Computed values

Experiment gives V (Im-3m) a band gap of 0 eV (a metal, no gap). With PBEsol, we obtain for bcc vanadium a calculated VBM–CBM gap of 0.00 eV. With PBEsol, we obtain for hafnium(IV) nitride (I-43d) (remark: without LO-TO splitting) a highest-frequency Γ mode without LO–TO splitting of 797 cm^-1. Calculations on BiRuSc2O6 (R3) (at 5 GPa) with PBEsol yield a calculated VBM–CBM gap of 0.00 eV. Calculations on KBiHf2O6 (Amm2) (P = 8 GPa) with HSE06@PBE yield a calculated direct band gap of 5.518 eV. With PBEsol, we obtain for FeCoPdAu (Pmmm) (+4.5% shear strain between [001] and [100]) a calculated VBM–CBM gap of 0.00 eV. With EAM (force field), we obtain for Fe2CoNi (P3m1) a shear modulus (VRH average) of 41.83 GPa, an E_VRH of 114.0 GPa, a C11 of 204.6 GPa, a C12 of 150.2 GPa, a C13 of 68.29 GPa and a C33 of 261.4 GPa. With MACE-MPA-0 (machine-learned potential), we obtain for Li6S2HI (C2) a volume of 18.4 Å3/atom. Calculations on a sheet of TiS2 with LDA yield an electron work function of 5.86 eV. Calculations on Hf2ZrTiS8 (P2/m) (uniaxial strain ∥ [010]: +4.5%) with PET-OMat-S+D3(BJ) (machine-learned potential) yield a lowest ω_opt(Γ) (< 0 if imaginary) of -84.94 cm^-1. With PBEsol, we obtain for SnHfO4 (P-42_1m) (uniaxial strain ∥ [110]: +3%) a volume of 12.6 Å3/atom. With rVV10, we obtain for titanium orthosilicate (P2/c) (P = 8 GPa) (remark: doubtful) a directionally averaged hole effective mass (harmonic mean) of 1.616 m₀. With PBE, we obtain for HfSnSi2O8 (I-4m2) a m_e* of 0.41 m₀. With MACE-MPA-0 (machine-learned potential), we obtain for AgCd2OH3 (P4/mmm) (remark: without LO-TO splitting) a highest-frequency Γ mode without LO–TO splitting of 753 cm^-1. With PBEsol, we obtain for CdHg3Te4 (P-43m) a cell parameter a of 6.503 Å, a density of 7.396 g/cm3 and an average nearest-neighbor distance of 2.810 Å. With PBE, we obtain for Ag2ZnSiSe4 (I-4) (+2% uniaxial strain along [100], other dimensions held) (remark: doubtful) a directionally averaged hole effective mass (harmonic mean) of 0.891 m₀. With r²SCAN, we obtain for a sheet of Sb2SeTe2 an ionization energy of 5.04 eV. Measurements on unstrained AgCuS (Cmcm) find a volume of 18.00 Å³/atom (diffraction). With PET-OMAD-S (machine-learned potential), we obtain for silver copper sulfide (Cmcm) (uniaxial strain ∥ [100]: +2.4%) a volume of 17.6 Å3/atom. Calculations on Pb2WO5 (Pnma) with PET-OMat-S (machine-learned potential) yield a volume of 15.2 Å3/atom. Calculations on HfGe2SiO8 (Pmmm) (at 7.5 GPa) with r²SCAN yield a cell parameter a of 2.894 Å, a b of 6.306 Å, a cell parameter along the c axis of 6.293 Å, a density of 6.939 g/cm3, an average nearest-neighbor distance of 1.852 Å and a mean distance between the germanium site and the 6 closest atoms of 1.894 Å. With PBEsol, we obtain for Hf4AuCuAl6 (C2/m) (+0.5% equibiaxial strain in (001)) a volume of 16.7 Å3/atom. With rVV10, we obtain for Mn2SbPSe6 (R3) a calculated VBM–CBM gap of 0.00 eV. Calculations on Cu2H2OS (Pm) (+0.8% equibiaxial strain in (001)) with PBE yield a cell parameter a of 4.328 Å, a b of 3.790 Å, a cell parameter along the c axis of 4.355 Å, a density of 4.119 g/cm3, an average nearest-neighbor distance of 1.488 Å and a distance from copper to the closest atom in its first coordination shell of 2.007 Å. Calculations on potassium thioantimonate (Cmc2_1) (+1% equibiaxial strain in (001)) with MACE-MPA-0 (machine-learned potential) yield an E(ε) − E(0) of 0.569 meV/atom and a mean biaxial stress (tension positive) of 0.287 GPa. Measurements on AgAlTe2 (I-42d) find a band gap of 2.2 eV (chalcopyrite). With rev-vdW-DF2, we obtain for chalcopyrite silver aluminum telluride a calculated direct band gap of 1.021 eV. Calculations on Ag2TeO3 (Pma2) with r2SCAN+D3(BJ) yield a directionally averaged hole effective mass (harmonic mean) of 1.540 m₀. Calculations on HfTiTa2Nb2C6 (P3m1) (uniaxial strain ∥ [0001]: +1.2%) with PET-OMat-S (machine-learned potential) yield a volume of 11.4 Å3/atom. Calculations on In3GaTeSe3 (P3m1) (P = 2 GPa) with PBE+D3(BJ) yield a volume of 27.8 Å3/atom. With PBEsol, we obtain for rutile-type silica (shear strain of +2.25% between the [110] and [001] directions) an average nearest-neighbor distance of 1.760 Å, a distance from silicon to the closest atom in its first coordination shell of 1.752 Å and a distance from silicon to the furthest atom in its first coordination sphere of 1.814 Å. Calculations on Ni3Zn3In2 (Pmm2) with vdW-DF-cx yield a calculated VBM–CBM gap of 0.00 eV. Calculations on cubic palladium diselenide (starting from the Pbca phase) with rVV10 yield a formation energy from the elements of -0.24 eV per atom. With PBE, we obtain for potassium (Im-3m) a mean density of states in a window of roughly ±0.2 eV centred on E_F of 0.751 states/eV per atom and an avg. Fermi velocity v_F of 8.131 10⁵ m/s. Calculations on a sheet of Sb2SSeI2 (+1.5% biaxial strain in its plane) with HSE06@PBE yield a calculated VBM–CBM gap of 2.27 eV.